Simulation summary

Compound & Space group & System & Theory & Calculated E$_g$ [eV] & measured \\
\hline
In3GaSe2S2 & R3m & - & HSE06+D3(BJ) & 1.49 & - \\
AgCNS & No. 58 & +0.75% biaxial strain in the (001) plane & HSE06 hybrid DFT & 3.40 & AgCNS (C2/c): band gap = 3.4 eV (powder, nanostructure, diffuse reflectance) \\
Ga$_3$AlP$_2$Sb$_2$ & No. 35 & +1.5% uniaxial strain along [001] & HSE06 hybrid DFT & 0.91 & - \\
Cd$_5$SeTe$_4$ & No. 160 & - & HISS & 1.56 & Cd5SeTe4 (alloy, F-43m): band gap = 1.43 eV (photoluminescence) \\
Au$_3$Si & No. 194 & - & HSE12s & 0.00 & - \\
4H-ZnS & - & +0.8% uniaxial strain along [0001] & DFT (PBEsol) & 2.08 & unstrained ZnS (4H, P63mc): band gap = 3.85 eV \\
SrCu$_2$P & No. 119 & - & HSE06 hybrid DFT & 0.00 & - \\
Sr$_4$ZnAl & No. 123 & - & HSE06 hybrid DFT & 0.00 & - \\